Simulation summary

HSE gives ordered SrPb2Te1.5Se1.5 [C2/m, monoclinic] a V/N of 33 Å³/atom. mBEEF predicts that CoMg3In [P4/mmm, tetragonal] has a V/N of 22 Å³/atom. GGA-PBEsol predicts that BiSbOS2 [Cm, monoclinic] has a V/N of 22 Å³/atom. r²SCAN gives Ti4GeC2S [Amm2, orthorhombic] a V/N of 13 Å³/atom. r²SCAN gives ordered KIrTe1.5Se0.5 [Cm, monoclinic] a V/N of 27 Å³/atom. r²SCAN predicts that Ti2TaVN2 [P4mm] has a V/N of 12 Å³/atom. r²SCAN gives Sc2LiAlGa [Pmc21, orthorhombic] a V/N of 20 Å³/atom. GGA-PBEsol gives U2Pt2In [P4/mbm] (remark: not the ground state) a V/N of 21 Å³/atom. r²SCAN gives Ti2In5 [P4/mbm, tetragonal] a V/N of 21 Å³/atom. PET-OMAD-S (machine-learned potential) predicts that ZrRh8Sb2 [Immm, orthorhombic] has a V/N of 16 Å³/atom. r²SCAN gives Co4NiAl5 [P4/mmm, tetragonal] a V/N of 11 Å³/atom. MACE-MPA-0+D3(BJ) (machine-learned potential) gives InAsO4 [I41/amd, tetragonal] a V/N of 12 Å³/atom. GGA-PBEsol predicts that PdAu2Sn4 [C2/m, monoclinic] has a V/N of 23 Å³/atom. PET-MAD-S 1.6 (machine-learned potential) gives CaHfN2 [R-3m] a V/N of 13 Å³/atom. SevenNet-l3i5 (machine-learned potential) gives Heusler ErPd2Sn a V/N of 19 Å³/atom. When ErPd2Sn (Fm-3m) is measured, the volume is 18.67 Å³/atom (diffraction). r²SCAN predicts that La4Cu8As5P [C2] (remark: doubtful: the cells may differ in a second way, such as a distortion that only some of them made, so their differences needn't come from the stated change) has a V/N of 19 Å³/atom.